[r²SCAN] Zn2Mg2Hg2SSe5 (space group Cm, monoclinic): hole mass (harmonic mean over directions) = 0.350 m_e, energy of mixing from Hg2Zn4SSe5 and Hg2Mg4SSe5 in the Cm structure = 6.286 meV/atom
[HSE06] Zr4Sb2AsP (space group P-3m1, trigonal), neutral antimony-site vacancy (V_Sb), vs. pure elements, 32 atoms/cell (remark: doubtful: it includes the strain energy of another functional's geometry): formation energy = 3.70 eV
[GGA-PBEsol] FeScSi (space group P4/nmm, tetragonal), (100) facet, film 9.7 angstroms in thickness: mean distance to the nearest neighbour = 2.374 Å, distance between the film's outermost nuclei = 7.873 Å, shortest distance between two atoms = 2.244 Å
[GGA-PBEsol] clinoenstatite-type MgGeO3, boron on the germanium site (B_Ge), x_B = 25%: net spin moment of the cell = 1 μB, largest spin moment on one atom = 0.466 μB
[LAK] Al3Ga3PAs5 (space group Pm, monoclinic), neutral gallium-site vacancy (V_Ga) (next to 3 As and 1 P), vs. pure elements, 24 atoms/cell (remark: doubtful: it includes the strain energy of another functional's geometry): formation energy = 4.05 eV
[GGA-PBEsol] FeSO4F (space group C2/c), Mn substituting for Fe, 1 in 4 (remark: not the ground state): substitution energy = -1.00 eV
[HSE12s] Zn6Zr3HfSc2 (space group I4mm, tetragonal): calculated band gap = 0.00 eV
[r2SCAN+rVV10] 1T-HfS2 (space group P-3m1, trigonal), magnesium on the hafnium site (Mg_Hf), substituted fraction x = 1/9: calculated widest gap near the Fermi level = 1.387 eV, calculated gap between filled and empty levels = 0.000 eV [measured: undoped HfS2 (CdI2-type layered hexagonal, P-3m1): band gap = 2.01 eV (single crystal, 300 K, optical absorption)]
[BLYP] Au2Nb (space group P6/mmm, hexagonal): density of states within about 0.2 eV of the Fermi level = 0.323 states/eV per atom, mean Fermi velocity = 5.924 10⁵ m/s
[GGA-PBEsol] SrO, slab model of the (10-11) surface, roughly 15 angstroms thick: lattice constant a = 4.236 Å, lattice constant b = 12.58 Å, mean distance to the nearest neighbour = 2.387 Å, height between the outermost atoms = 13.52 Å
[HSE06] V2TiTa3C6 (space group P3m1, trigonal), germanium on the carbon site (Ge_C) (site 2 of 6), substituted fraction x = 1/24 (remark: doubtful: the cells may differ in a second way, such as a distortion that only some of them made, so their differences needn't come from the stated change): substitution energy = 4.25 eV
[r²SCAN] ZnPd3Mg2 (space group P4/mmm, tetragonal): lattice constant a = 2.991 Å, lattice constant c = 10.12 Å, density = 7.949 g/cm³, mean distance to the nearest neighbour = 2.683 Å, shortest distance between two atoms = 2.633 Å
[N12] InAl7Hg2Sb8Te2 (space group Pm, monoclinic): formation energy = -0.04 eV/atom
[LDA] Bi2Ag2Ba (space group P-1, triclinic), lead on the silver site (Pb_Ag) (6-fold site), substituted fraction x = 1/12: density of states within about 0.4 eV of the Fermi level = 0.342 states/eV per atom
[HSE03] Ta2NiF12 (space group P-1, triclinic), ultrathin sheet, 2-layer-thick film: calculated band gap = 6.02 eV
[r2SCAN+SOC] CuY3Mg3Si2 (space group P-62m, hexagonal), lutetium on the yttrium site (Lu_Y), substituted fraction x = 1/9: density of states within about 0.4 eV of the Fermi level = 0.325 states/eV per atom